Q: What does r²SCAN+U give for NdAg₇Mn₇InF₄₈ in P1 (remark: 4f levels left out)?
A: The calculated VBM–CBM gap is 0.7 eV.

Q: What does r2SCAN give for the (011̄2) facet of L11 NiCu in R3̄m?
A: The surface energy σ is 1.9 J/m².

Task: estimate the r2SCAN result for the (0001) facet of Mg₆Ni₁₃Rh₃Si₇ in R3m (non-spin-polarized).
Answer: surface energy σ 1.7 J/m²

Q: What does r2SCAN give for YAgTe₂ in P4̄2₁m?
A: The elastic shear modulus is 22 GPa and the Young's modulus is 57 GPa.

Q: What does r²SCAN+rVV10 give for Sc₅Zr₃N₈ in R3̄m?
A: The particle elongation (Gibbs–Wulff construction) is 1, the particle flatness (Wulff model) is 1, the percentage area of the main crystallographic form in the equilibrium habit is 100 %, the Wulff-averaged surface energy is 1.76 J/m², the energy of formation of a 5 nm nanocrystal is -2.022 eV per atom and the sphericity of the Wulff shape is 0.81.

Q: What does r²SCAN+rVV10 give for the (010) surface of K2PdAu2 in Cmce?
A: The surface energy σ is 0.4 J/m².

Task: estimate the r²SCAN+U result for TiV₄O₁₂ in P2₁3.
Answer: volumetric mass density 2.73 g/cm3 and formation energy ΔEcp relative to the most competing phases 37 meV per atom

Task: estimate the HSE06 result for Ra₂Ba₂O(O₂)₃ in Pmma.
Answer: cell volume per atom 19 Å³/atom

Task: estimate the r2SCAN result for the (100) facet of Li₇Ag₃₂AuF₄₀ in P4.
Answer: surface energy σ 0.4 J/m²

Q: What does r2SCAN give for Ca₄Si₃B₁₈ in I4̄m2 (element: Si)?
A: The surface energy for the energetically favored orientation and termination is 0.32 J/m², the WF of the most easily formed facet in its most stable termination is 1.62 eV and the proportion of silicon on the lowest-energy crystal face as viewed from above is 47 %.

Experiment gives Ba2ZnO3 (C2/c) a volume of 17.36 Å³/atom (diffraction).
Q: What does r2SCAN give for Ba₂ZnO₃ in C2/c?
A: The cell volume per atom is 17 Å³/atom.

Task: estimate the HSE06 result for Tm₃Bi₁₃O₂₄ in R3 (remark: 4f levels left out).
Answer: calculated minimum direct band gap 3.57 eV

Q: What does r2SCAN give for Y₅Rh₄Ge₁₀ in P4/mbm?
A: The volumetric mass density is 7.26 g/cm3, the formation energy ΔEcp relative to the most competing phases is 1 meV per atom, the crystal binding energy relative to isolated atoms is 5.13 eV per atom and the DOS at the Fermi level is 0.35 per eV per atom.

In the lab, Ag2GeS3 (Cmc21) shows a band gap of 1.98 eV (optical absorption edge).
Q: What does HSE06 give for Ag₂GeS₃ in Cc?
A: The calculated VBM–CBM gap is 2.1 eV.

Task: estimate the HSE06 result for ZnGa₂SiN₄ in Pmn2₁.
Answer: calculated VBM–CBM gap 4.1 eV

Task: estimate the r²SCAN+rVV10 result for TlTaF₈ in Cmmm.
Answer: bulk elastic modulus 38 GPa

Task: estimate the r2SCAN result for the (100) facet of Zn₂Be₃Si₅N₁₀ in I4̄.
Answer: surface energy σ 3.3 J/m²

Q: What does a learned potential, on a structure that the potential relaxed and DFT didn't give for LaY₃Hf₃N₈ in Cmc2₁?
A: The mean atomic volume of the structure optimised with a machine-learned potential and not with DFT is 13.73 Å³/atom, the ΔEf with both energy and relaxation from an ML potential instead of DFT is -1.834 eV per atom and the ML-potential decomposition energy (negative if stable, structure relaxed by the potential and not by DFT) is 26 meV per atom.

Task: estimate the r2SCAN result for NiCuZnGa in F4̄3m.
Answer: magnetic moment per atom 0.0 μB per atom

Q: What does r²SCAN+rVV10 give for RbKNa2Bi2Si2O7(CO3)2 in P1?
A: The m*_DOS,e is 1.14 m₀, the hole DOS mass is 13.69 m₀, the minimum energy separation to the next conduction band for states near the CBM is 0.25 eV, the effective electron mass mn* in the direction of lowest mass is 0.64 m₀, the effective electron mass mn* in the direction of largest mass is 1.98 m₀ and the magnitude of the exchange splitting of the conduction band edge is 0.00 eV.

Task: estimate the r²SCAN+rVV10 result for KZr2Se3S in Cmcm.
Answer: magnetic moment per atom 0.1 μB per atom

Task: estimate the r²SCAN+rVV10 result for CsGaAs₄ in Pnma.
Answer: ΔHf -0.4 eV per atom

Task: estimate the r2SCAN result for Sr7ZnIr16O48 in Cm.
Answer: bulk elastic modulus 95 GPa

Q: What does HSE06 give for ordered NdGa₀.₅Al₀.₅O₃ in P2₁/c?
A: The volumetric mass density is 7.22 g/cm3 and the formation energy ΔEcp relative to the most competing phases is 17 meV per atom.